Calculated properties

Crystal; Space group; Case; Method; Remark; Result; experiment
CdSnCl4; -; sheet; PBEsol; -; electron affinity 3.89 eV; -
Sn2Ge2S7Se; P3m1; -; PET-OMat-S+D3(BJ) (machine-learned potential); -; lowest optical phonon at the zone centre (negative if imaginary) 16.69 cm⁻¹; -
ordered TiSi₀.₅Ge₀.₅; C2/m, No. 12; -; r2SCAN; -; "shortest distance from Si to its first shell of neighbours 2.623 Å; longest distance from Si to its first shell of neighbours 2.909 Å"; -
SrMnCoAs₂; I4̄m2, No. 119; -; MACE-MPA-0 (machine-learned potential); without LO-TO splitting; highest zone-center phonon frequency 250 cm⁻¹; -
Sr3Ru2O7; I4/mmm; -2.25% biaxial strain in the (100) plane; PBE; -; "density of states within about 0.4 eV of the Fermi level 0.423 states/eV per atom; spin polarisation near the Fermi level -19.52 %; largest spin moment on one atom 1.273 μB; energy relative to the unstrained cell 14.63 meV/atom; mean in-plane stress, positive in tension -7.374 GPa"; -
Zn3SSeTe; P3m1; -; PBE; -; bulk modulus 54 GPa; -
InAl₂PAs₂; Imm2, No. 44; (010) plane strained biaxially by -1.2%; PBE; -; "lowest optical phonon at the zone centre (negative if imaginary) 75.53 cm⁻¹; mean electronic relative permittivity 10.11; long-wavelength refractive index (mean over directions) 3.180"; -
GeSi2O6; C2; +0.75% biaxial strain in the (001) plane; PBE0@PBE; -; calculated smallest direct gap 7.445 eV; -
WGeSi; P4mm, No. 99; -; PBE; doubtful: it includes the strain energy of another functional's geometry; formation energy -0.09 eV per atom; -
Zn6S5Se; P-4m2; +3% uniaxial strain along [110]; PBEsol; -; volume 19.9 Å³ per atom; -
H₄MnO₂Br₂; C2/m, No. 12; -; r2SCAN+rVV10; "not the ground state; doubtful"; hole mass (harmonic mean over directions) 1.567 m_e; -
CaMg₂Bi₂; P3̄m1, No. 164; -; r2SCAN; -; "lattice constant a 4.747 Å; lattice constant c 7.705 Å; density 5.595 g/cm³; mean distance to the nearest neighbour 2.996 Å; shortest distance from Ca to its first shell of neighbours 3.318 Å; longest distance from Ca to its first shell of neighbours 3.318 Å"; a = 4.733, c = 7.678 Å (CaAl2Si2 type, trigonal, 300 K, neutron powder diffraction), density 5.8 g/cm³ (Al2CaSi2 type, direct density measurement)